DFT results

Compound, Symmetry, System, Theory, Remark, Result, experimental value
RuNbO4, Cmmm, at 15 GPa, BLYP, -, net spin moment 0.00 μB per atom, -
SnGeSi4, Imm2, -, PET-MAD-S 1.6 (machine-learned potential), -, E_f 0.09 eV per atom, -
aluminum niobate, "Pnc2, #30", -1.5% biaxial strain parallel to (100), MACE-MPA-0 (machine-learned potential), -, strain-induced change in total energy 5.099 meV/atom; average in-plane stress (tensile positive) -5.321 GPa, -
Al3P2As, "Imm2, #44", -, r2SCAN, -, calculated lowest direct bandgap 1.922 eV, -
HfZr3S2Se6, "Pm, #6", under uniaxial strain of +1.5% in the [010] direction, GFN1-xTB (tight binding), doubtful: it relaxed to a cell whose proportions differ from the given one's by over 8%, calculated VBM–CBM gap 0.10 eV, -
IrCu2Al6, P2/m, -, PET-OMAD-S (machine-learned potential), -, cell volume per atom 16.2 Å³/atom, -
Al2AsSb, "P-4m2, #115", -, r2SCAN, -, cell volume per atom 26.1 Å³/atom, -
alpha-chromium(III) oxide, -, "+2% (10-10) biaxial strain, out-of-plane dimension fixed", r2SCAN, -, calculated lowest direct bandgap 2.453 eV, "Cr2O3 (corundum, R-3c): smallest direct gap = 3.2 eV (film, 300 K, UV-Vis-IR absorption)"
Tl2MnCoBr6, "P-3m1, #164", -, PBE, -, net spin moment 0.78 μB per atom, -
ZrTi2NiSi4, "Pm, #6", +4.5% [100]/[010] shear strain, PBEsol, -, DOS within ~0.2 eV of EF 0.580 states/eV per atom, -
Cd6Se5Te, P3m1, -, Stillinger-Weber (force field), -, bulk modulus K 51 GPa, -
Li4SiGeO6, "Cm, #8", under uniaxial strain of +2.4% in the [001] direction, GLLB-SC, doubtful: the differences between the cells may be largely numerical noise or rounding, hole effective mass (harmonic mean over directions) 3.676 m_e, -
NbWS3Te, "P3m1, #156", -, LDA, -, DOS within ~0.2 eV of EF 0.712 states/eV per atom, -
Li2TaAsO6, "R-3, #148", -, PBEsol, -, E_f -2.19 eV per atom, -
AsTaF8, "Cmmm, #65", at 1 gigapascals, HSE06@PBE, -, calculated lowest direct bandgap 4.491 eV, -
Ca2TiSnO6, "P4/mmm, #123", -, PBE, -, cell volume per atom 12.6 Å³/atom, -